Q: What does PET-OMat-S (machine-learned potential) give for ZrHfTl2S4Cl2 in Pm?
A: The formation energy is -1.40 eV per atom.

Task: estimate the DFT-LDA result for Al2InSbAs2 in P3m1.
Answer: hole mass (harmonic mean over directions) 0.125 m_e, shear modulus (Hill average) 32.65 GPa, Young's modulus (Hill average) 83.60 GPa, elastic constant C11 112.6 GPa and elastic constant C12 41.14 GPa

Q: What does MEAM (force field) give for rock salt TiN (+2% biaxial strain in (111), no Poisson relaxation)?
A: The energy relative to the unstrained cell is 17.11 meV/atom and the mean in-plane stress, positive in tension is 13.67 GPa.

Task: estimate the r2SCAN meta-GGA result for TiYNO2 in I212121 (remark: without LO-TO splitting).
Answer: highest zone-center phonon frequency 882 cm⁻¹

Q: What does r2SCAN meta-GGA give for Co4Si in I4/m (ε_[001] = -1%, uniaxial) (remark: without LO-TO splitting)?
A: The highest zone-center phonon frequency is 326 cm⁻¹.

Task: estimate the BEEF-vdW result for hexagonal Sb2Te in P-3m1 (+3% biaxial strain in the (0001) plane).
Answer: computed band gap 0.00 eV

Task: estimate the r2SCAN meta-GGA result for SiO2 in Ibam (ε_[100] = -3.6%, uniaxial).
Answer: static dielectric constant 4.5
When unstrained SiO2 (amorphous, silica glass) is measured, the static permittivity is 3.8 (298 K).

Q: What does HSE12s give for LiRbI2O6 in Pm?
A: The bulk modulus is 12 GPa.

Q: What does DFT (PBEsol) give for PbSrF4 in R-3m (remark: without LO-TO splitting)?
A: The highest zone-center phonon frequency is 304 cm⁻¹.

Task: estimate the DFT-LDA result for kesterite SnZnAg2Te4 ((001) biaxial strain, ε = +1.5%).
Answer: lowest optical phonon at the zone centre (negative if imaginary) 32.19 cm⁻¹

Task: estimate the r2SCAN meta-GGA result for Ga4BAs5 in I-4m2 (ε_[100] = +1%, uniaxial).
Answer: energy relative to the unstrained cell 0.877 meV/atom and uniaxial stress, positive in tension 1.339 GPa

Task: estimate the r2SCAN meta-GGA result for Sn2MoHfS8 in C2/m ((010) biaxial strain, ε = +1.5%).
Answer: longest distance from Sn to its first shell of neighbours 2.626 Å and strain normal to the (010) plane -0.890 %

Q: What does r2SCAN meta-GGA give for HfSe in P-6m2?
A: The volume is 19.3 Å³ per atom.

Q: What does r2SCAN meta-GGA give for VRu2WC4 in Pmm2?
A: The resistivity at 300 K is 16.1 μΩ cm.

Task: estimate the DFT (PBEsol) result for Zn2HgCdSe4 in P3m1 (at 4 gigapascals) (remark: without LO-TO splitting).
Answer: highest zone-center phonon frequency 245 cm⁻¹

Q: What does optB86b-vdW give for HgPtTi in P4/nmm?
A: The density of states within about 0.2 eV of the Fermi level is 0.918 states/eV per atom.

Task: estimate the r2SCAN+D3(BJ)-ATM result for CdCa2SO6 in R-3.
Answer: mean electron effective mass 0.49 electron masses

Q: What does r2SCAN meta-GGA give for RuNbWV in F-43m?
A: The density is 11.80 g/cm³, the mean distance to the nearest neighbour is 2.696 Å, the lattice constant a is 6.227 Å and the mean distance from the Nb site to its 8 nearest neighbours is 2.696 Å.

Task: estimate the DD-r2SCANH result for AlGa3PAs3 in Pmm2 ((001) biaxial strain, ε = -3%).
Answer: computed smallest direct gap 2.137 eV

Task: estimate the r2SCAN meta-GGA result for SnMgF6 in Fm-3m (at 8 gigapascals) (remark: without LO-TO splitting).
Answer: highest zone-center phonon frequency 738 cm⁻¹

Q: What does SevenNet-l3i5 (machine-learned potential) give for PdRh2Pt in I-4m2?
A: The elastic constant C44 is 99.48 GPa, the Poisson's ratio (Hill average) is 0.361, the longitudinal speed of sound in a polycrystal is 4.817 km/s, the transverse speed of sound in a polycrystal is 2.244 km/s and the elastic Debye temperature is 305.4 K.

Q: What does r2SCAN meta-GGA give for Au3RbSe2 in P-3m1?
A: The volume is 29.7 Å³ per atom.
When it is measured, the volume is 28.17 Å³/atom (diffraction).

Task: estimate the HSE06 hybrid DFT result for RuIn2 in P4/mmm (remark: without LO-TO splitting).
Answer: highest zone-center phonon frequency 227 cm⁻¹

Q: What does r2SCAN meta-GGA give for GaNb in Cmcm ((010) biaxial strain, ε = -1%)?
A: The lowest optical phonon at the zone centre (negative if imaginary) is 94.22 cm⁻¹.

Task: estimate the rev-vdW-DF2 result for InTi2ScC in P4/mmm.
Answer: formation energy -0.62 eV per atom

Q: What does DFT (PBEsol) give for Cd4BeMgSe2Te4 in C2 (remark: doubtful)?
A: The static dielectric constant is 10.8.

Q: What does HSE06 hybrid DFT give for Cu2B2S3Se in C2 ((001) biaxial strain, ε = -1%)?
A: The computed band gap is 2.55 eV.

Q: What does HSE06 hybrid DFT give for AgLaSi in I41md ((001) biaxial strain, ε = +2.4%)?
A: The lowest optical phonon at the zone centre (negative if imaginary) is 58.89 cm⁻¹.

Q: What does DSH give for BiYLu2O6 in R3 (at the lattice parameters of Lu2BiSbO6)?
A: The computed band gap is 5.57 eV.

Q: What does DFT (PBEsol) give for VW3 in P4/mmm?
A: The elastic constant C13 is 195.7 GPa, the elastic constant C33 is 506.4 GPa, the elastic constant C44 is 126.5 GPa, the Drude plasma energy (mean over directions) is 6.740 eV, the Drude plasma energy (in the basal plane) is 6.672 eV and the Drude plasma energy (along c) is 6.874 eV.

Task: estimate the HSE06 hybrid DFT result for CdSbP in C2 (+1% uniaxial strain along [100]).
Answer: lattice constant a 4.819 Å, lattice constant b 11.54 Å, lattice constant c 6.259 Å, density 5.431 g/cm³, mean distance to the nearest neighbour 2.467 Å and shortest distance from Cd to its first shell of neighbours 2.662 Å

Task: estimate the DFT (PBEsol) result for CaPdNiP2 in I-4m2.
Answer: density of states within about 0.2 eV of the Fermi level 0.416 states/eV per atom, shear modulus (Hill average) 60.65 GPa, Young's modulus (Hill average) 157.3 GPa, elastic constant C11 208.6 GPa, elastic constant C12 63.45 GPa and elastic constant C13 98.60 GPa